According to r2SCAN meta-GGA, Zr$_2$CSb [P6$_3$/mmc, #194] has a reflectance at a wavelength of 450 nm of 46 %, a reflectance at a wavelength of 550 nm of 49 %, a reflectance at a wavelength of 633 nm of 57 % and a reflectance at a wavelength of 650 nm of 58 %.

According to r2SCAN meta-GGA, LaClF2 [Cmcm] has a Bader volume averaged over La sites of 18.0 Å3, a Bader volume averaged over Cl sites of 29.6 Å3 and a Bader volume averaged over F sites of 13.5 Å3.

According to r2SCAN+rVV10, Ba$_8$Pd$_3$Pt [R-3m, #166] has a real part of the dielectric function at 633 nm of -0.68 and an imaginary part of the dielectric function at 633 nm of 10.

At the r2SCAN+U level, magnesium manganese(III) oxide [Cc, #9] shows an atomic volume of 10.7 Å^3/atom. When MgMn2O4 (I41/amd) is measured, the volume is 10.88 Å³/atom (diffraction).

According to r2SCAN meta-GGA, LiHfCoSn [F-43m, #216] has an average QTAIM charge of Li of 0.82 e, an average QTAIM charge of Hf of 1.26 e, an average QTAIM charge of Co of -1.30 e and an average QTAIM charge of Sn of -0.77 e.

According to r2SCAN meta-GGA, Sr$_2$Zn$_4$SnSi$_3$ [P-4m2, #115] has a ρλ along the worst axis of 201 ×10⁻¹⁶ Ω m².

According to r2SCAN+rVV10 shifted to the HSE06 gap, Cs$_3$Tb$_2$YTe$_6$ [C2/m, #12] has a long-wavelength refractive index of 2.47, an electronic part of the relative permittivity (ε$_{el}$) of 6.08, a 589 nm refractive index of 2.75, a birefringence Δn at long wavelengths of 0.108, a Δn(589 nm) of 0.203 and a lowest photon energy with direct absorption coefficient α$_{dir}$ ≥ 1 μm⁻¹ of 2.80 eV.

At the r2SCAN+rVV10 level, Rb$_2$TeCl$_2$F$_4$ [I4/mmm, #139] shows an in-plane (ab) hole effective mass of 2.9 mₑ and an effective hole mass along the crystallographic c axis of 1.1 mₑ.